Computed values

[hybrid DFT (HSE06)] tetragonal Cd2Hg2ZnTe5(100) surface [No. 119], 4.5 Å film: specific surface energy = 0.15 J m-2
[optB86b-vdW] triclinic Pb5CdSe3Te3 [No. 1], neutral vacancy on the Pb sublattice (VPb) (next to 1 Se and 5 Te), 24-atom cell: theoretical max. energy gap near EF = 0.872 eV, theoretical highest occupied to lowest unoccupied eigenvalue gap = 0.000 eV
[DFT (LDA)] hexagonal Ca2PtAl3 [No. 194], neutral vacancy on the Pt sublattice (VPt), 36-atom cell, from the pure elements (remark: doubtful: it includes the strain energy of another functional's geometry): E_form = 4.10 eV
[DFT (LDA)] orthorhombic ordered MoS1.5Se0.5 [No. 26], isolated sheet, 1 layer (remark: doubtful): EA = 4.34 eV
[DFT (r2SCAN)] IrPtSn4 [P4/mmm], (101) surface, 11.1 Å film: work function Φ = 4.37 eV
[DFT (r2SCAN)] SiSn [P2/m], neutral Sn vacancy (next to 3 Si and 1 Sn), 24-atom cell: mean radial displacement of the defect's first coordination shell (positive outward) = -0.617 Å, largest displacement magnitude among host-lattice atoms = 2.451 Å
[hybrid DFT (HSE06)] monoclinic Ca2MnSnSe4 [No. 10], neutral vacancy on the Se sublattice (VSe) (next to 3 Ca, 2 Mn and 1 Sn), 32-atom cell: mean radial displacement of the defect's first coordination shell (positive outward) = -0.012 Å, largest displacement magnitude among host-lattice atoms = 0.605 Å
[DFT (LDA)] cubic Ca4H7F [No. 215]: median optical transition energy = 5.617 eV
[DFT-PBEsol] trigonal Ru2Co [No. 164]: cell length a = 2.619 Å, lattice constant c = 6.281 Å, D_calc = 11.62 g/cm3, mean NN distance = 2.556 Å, minimum interatomic distance = 2.556 Å
[DFT-PBEsol] monoclinic B4PAsBiSb [No. 6]: mean atomic volume = 15.7 A^3/atom
[hybrid DFT (HSE06)] Zn3S2Se [P63mc]: theoretical max. energy gap near EF = 2.772 eV, theoretical highest occupied to lowest unoccupied eigenvalue gap = 2.772 eV
[hybrid DFT (HSE06)] FeSi-type PdAl, Li substituting for Pd (LiPd), 1 in 16: near-Fermi-level density of states (DOS, window half-width ≈ 0.4 eV) = 0.193 states/eV per atom
[DFT (r2SCAN)] monoclinic K2Mn3S4 [No. 13], neutral native K interstitial (K(i)), 36-atom cell (remark: not the ground state): largest displacement magnitude among host-lattice atoms = 1.429 Å
[r²SCAN+D3(BJ)-ATM] rhombohedral Zr2Nb2CN3(11-20) surface [No. 160], 7.9 Å film: specific surface energy = 3.00 J m-2
[DD-r²SCANH] zincblende magnesium telluride, Ge substituting for Mg (GeMg), 1 in 27: theoretical max. energy gap near EF = 2.769 eV, theoretical highest occupied to lowest unoccupied eigenvalue gap = 2.769 eV [experiment: undoped MgTe (F-43m): band gap 3.6 eV]
[PBEsol+DMFT] orthorhombic Fe14CoGe [No. 65], neutral vacancy on the Fe sublattice (VFe) (site 3 of 6), 32-atom cell: largest screened d-shell local moment in the paramagnetic phase = 1.979 Bohr magnetons, largest unscreened (instantaneous) d-shell local moment = 2.446 Bohr magnetons
[hybrid DFT (HSE06)] La3RhAg2In3 [P-62m], (10-10) surface, 13.0 Å film: work function Φ = 2.67 eV
[hybrid DFT (HSE06)] LaAu2GaSn [P4/nmm], (100) surface, 9.1 Å film: theoretical band gap Eg = 0.00 eV
[TASK] cubic IrSbTe(001) surface [No. 198], 9.6 Å film: theoretical band gap Eg = 0.41 eV
[DFT (r2SCAN)] triclinic Hf3Ta2S2Se8 [No. 1], Br substituting for Se (BrSe) (site 1 of 8), 1 in 16: near-Fermi-level density of states (DOS, window half-width ≈ 0.4 eV) = 0.229 states/eV per atom
[hybrid DFT (HSE06)] monoclinic ordered Ge0.75Si0.25C(010) surface [No. 8], 9.8 Å film (remark: doubtful: it includes the strain energy of another functional's geometry): specific surface energy = 1.13 J m-2
[DFT (r2SCAN)] trigonal Ag3CuAl2 [No. 156], Zn substituting for Al (ZnAl) (site 2 of 2), 1 in 8: near-Fermi-level density of states (DOS, window half-width ≈ 0.4 eV) = 0.254 states/eV per atom
[MACE-MPA-0+D3(BJ) (machine-learned potential)] MgHg3ZnTe5 [R3m]: modulus of rigidity (Hill average) = 13.72 GPa, Young's modulus (Voigt–Reuss–Hill average) = 37.07 GPa, C11 = 64.10 GPa, C12 = 32.45 GPa, C13 = 26.77 GPa, C33 = 71.65 GPa
[hybrid DFT (HSE06)] monoclinic Ca2MnGaO5 [No. 8], N substituting for O (NO) (next to 1 Ga), 1 in 20: near-Fermi-level density of states (DOS, window half-width ≈ 0.4 eV) = 0.020 states/eV per atom, spin polarisation in the vicinity of the Fermi level = 100 %, net μ_spin per cell = 15 Bohr magnetons, maximum site-projected spin moment = 3.479 Bohr magnetons